First-principles data

Q: What does DFT-r2SCAN give for CaPuF$_5$ (P4/mmm, #123) (remark: the magnetic order is undecided)?
A: The magnetic moment is 0.71 μB per atom.

Task: estimate the r2SCAN+rVV10 result for LiSn$_3$SbTe$_5$ (R3m, #160).
Answer: average volume per atom 30.6 A^3/atom

Task: estimate the r2SCAN+U result for YFe$_2$O$_6$ (P-31m, #162).
Answer: calculated density 4.82 g/cm^3 and decomposition energy (negative if stable) 134 meV atom⁻¹

Q: What does DFT-r2SCAN give for V$_3$MnB$_2$ (Amm2, #38)?
A: The formation energy per atom is -0.61 eV per atom.

Q: What does r2SCAN+U give for Li2GaMoO4 (P2/c)?
A: The average volume per atom is 9.4 A^3/atom.

Q: What does DFT-r2SCAN give for VRuP$_2$ (P-3m1, #164)?
A: The shear elastic modulus is 65 GPa and the elastic modulus is 166 GPa.

Task: estimate the DFT-PBE result for Cs$_2$LiVO$_4$ (Cmc2$_1$, #36).
Answer: average volume per atom 19.8 A^3/atom
As measured, Cs2LiVO4 (Cmc21) has a volume of 19.02 Å³/atom (diffraction).

Task: estimate the r2SCAN+rVV10 result for TlPdBr$_3$ (Pmma, #51).
Answer: theoretical direct band gap 0.69 eV